DFT-PBEsol gives ScBSe3 in I-4m2, tetragonal a formation energy of -0.69 eV/atom.

PBE+D3 gives a sheet of ordered InSe0.5S0.5 in Pm, monoclinic (1 layer) (remark: doubtful: it includes the strain energy of another functional's geometry) a formation energy of -0.52 eV/atom.

DFT-PBEsol predicts that Mg2Ag in I4/mmm, tetragonal has a formation energy of -0.17 eV/atom.

DFT-PBEsol predicts that a sheet of Al4Ta3NbTe16 has a formation energy of -0.24 eV/atom.

PET-OMAD-S (machine-learned potential) gives YScIn2Al2N6 in C2, monoclinic a formation energy of -0.92 eV/atom.

DFT-PBE predicts that Cu3BrI2 in Imm2 has a formation energy of -0.27 eV/atom.

DFT-PBE gives PtSTe in P3m1 (remark: doubtful: it includes the strain energy of another functional's geometry) a formation energy of -0.27 eV/atom.

MACE-MPA-0 (machine-learned potential) predicts that NaCrSe2 in R-3m has a formation energy of -0.81 eV/atom.

SevenNet-l3i5 (machine-learned potential) predicts that a sheet of AlGa3P2Br2 has a formation energy of -0.39 eV/atom.

PET-OMat-S (machine-learned potential) predicts that ScSn2SbSe5 in P3m1, trigonal (remark: doubtful: it includes the strain energy of another functional's geometry) has a formation energy of -0.70 eV/atom.

MACE-MPA-0+D3(BJ) (machine-learned potential) gives a sheet of Hf2ZrSe6 in C2/m, monoclinic (1 layer) a formation energy of -1.26 eV/atom.

DFT-PBEsol gives NiAgIn4 in I422, tetragonal (remark: doubtful: it includes the strain energy of another functional's geometry) a formation energy of -0.03 eV/atom.

PET-MAD-S 1.6 (machine-learned potential) gives ordered In0.6Al0.4P in R3m, rhombohedral a formation energy of -0.49 eV/atom.

PET-OMAD-S (machine-learned potential) predicts that ordered PtGe0.5Si0.5 in P2_1/m, monoclinic has a formation energy of -0.63 eV/atom.

PET-OMat-S (machine-learned potential) predicts that Si2CN4 in Aea2, orthorhombic has a formation energy of -0.74 eV/atom.

DFT-PBE gives HfZrSn2O8 in P-1 a formation energy of -2.43 eV/atom.

PET-OMat-S (machine-learned potential) gives InGa2AlP4 in Aem2 a formation energy of -0.42 eV/atom.

DFT-r2SCAN gives ordered TiGa0.5Al0.5 in Pmmm, orthorhombic (remark: doubtful: it includes the strain energy of another functional's geometry) a formation energy of -0.49 eV/atom.

DFT-r2SCAN gives MgZnSe2 in R3m a formation energy of -1.14 eV/atom.

DFT-PBE predicts that a sheet of HfSnTeSSe2 has a formation energy of -0.74 eV/atom.

PET-OMat-S (machine-learned potential) gives ordered NiGe0.125Si0.875 in Pm, monoclinic a formation energy of -0.45 eV/atom.

PBE+D3(BJ) predicts that SnPtSe4 in P2/m has a formation energy of -0.39 eV/atom.

r2SCAN+rVV10 predicts that a sheet of Bi2SbGaTe6 in Cm, monoclinic (1 layer) has a formation energy of -0.14 eV/atom.

Experimentally, CuGaSe2 (I-42d) has a formation enthalpy of -316.6 kJ/mol. WC predicts that chalcopyrite CuGaSe2 has a formation energy of -0.41 eV/atom.

rSCAN gives a sheet of SnGeSe2 in Pmc21 (1 layer) (remark: doubtful: it includes the strain energy of another functional's geometry) a formation energy of -0.23 eV/atom.

PET-OMat-S+D3(BJ) (machine-learned potential) predicts that BiSbSe3 in R3m, rhombohedral has a formation energy of -0.34 eV/atom.

In experiments on WS2 (P63/mmc), the formation enthalpy is -259.4 kJ/mol (hexagonal, 298 K). PBE+D3(BJ) gives WS2 in P6_3/mmc, hexagonal a formation energy of -0.95 eV/atom.

PET-OMat-S (machine-learned potential) gives Cd2Hg2ZnS5 in Imm2, orthorhombic a formation energy of -0.46 eV/atom.

MACE-MPA-0 (machine-learned potential) gives a sheet of CuAlPBr in R3m, rhombohedral (1 layer) (remark: doubtful: it includes the strain energy of another functional's geometry) a formation energy of -0.21 eV/atom.

DFT (LDA) predicts that Ga5Al3N3Sb4As in P3m1, trigonal has a formation energy of -0.05 eV/atom.

When ZrN (Fm-3m) is measured, the formation enthalpy is -1.928 eV/atom (298 K). SCAN gives rock salt ZrN (remark: doubtful: it includes the strain energy of another functional's geometry) a formation energy of -1.97 eV/atom.

DFT-PBEsol predicts that NiHgAl4 in R-3m has a formation energy of -0.24 eV/atom.